Simulation summary

Compound & Symmetry & System & Method & Mean atomic volume [Å^3/atom] & lab value \\
\hline
chalcopyrite CuBTe$_2$ & - & - & PET-OMAD-S (machine-learned potential) & 21.3 & - \\
Ba$_2$CdTe$_2$F$_2$ & P-4m2, No. 115 & - & SevenNet-0 (machine-learned potential) & 29.4 & - \\
Co$_2$P$_2$SeS & P2$_1$, No. 4 & - & PET-OMat-S (machine-learned potential) & 13.9 & - \\
Nb3SeTe8 & C2/m & - & optB88-vdW & 29.6 & - \\
CdAl$_4$P$_4$Te & R3m, No. 160 & +1% uniaxial strain along [11-20] & GGA-PBEsol & 22.7 & - \\
YTlSnI$_6$ & P312, No. 149 & - & MS-PBEl & 49.2 & - \\
Ti$_2$MoPd & Fm-3m, No. 225 & - & EAM (force field) & 16.9 & - \\
PbZn$_3$Se$_4$ & R3m, No. 160 & - & HISS+SOC & 26.0 & - \\
SnSi$_7$ & R3, No. 146 & +3% biaxial strain in the (0001) plane & MACE-MPA-0 (machine-learned potential) & 20.8 & - \\
21R-SiC & R3m, No. 160 & - & MS1 & 10.4 & SiC (P3m1): volume 10.34 Å³/atom (diffraction) \\
PbGe & P3m1, No. 156 & - & LAK & 33.6 & - \\
Ga7AlN4P4 & P3m1 & - & GGA-PBEsol & 15.4 & - \\
AgAlSnS4 & I-4 & - & PET-OMat-S+D3(BJ) (machine-learned potential) & 23.2 & - \\
Ra$_2$AuInO$_4$ & P4/mmm, No. 123 & +1.5% biaxial strain in the (110) plane & r2SCAN+D3(BJ) & 19.3 & - \\
Tl$_2$SCl$_6$ & Fm-3m, No. 225 & - & GGA-PBEsol & 24.7 & - \\
breithauptite (NiSb) & P63/mmc & - & PET-OMat-S (machine-learned potential) & 17.5 & volume 17.28 Å³/atom (diffraction) \\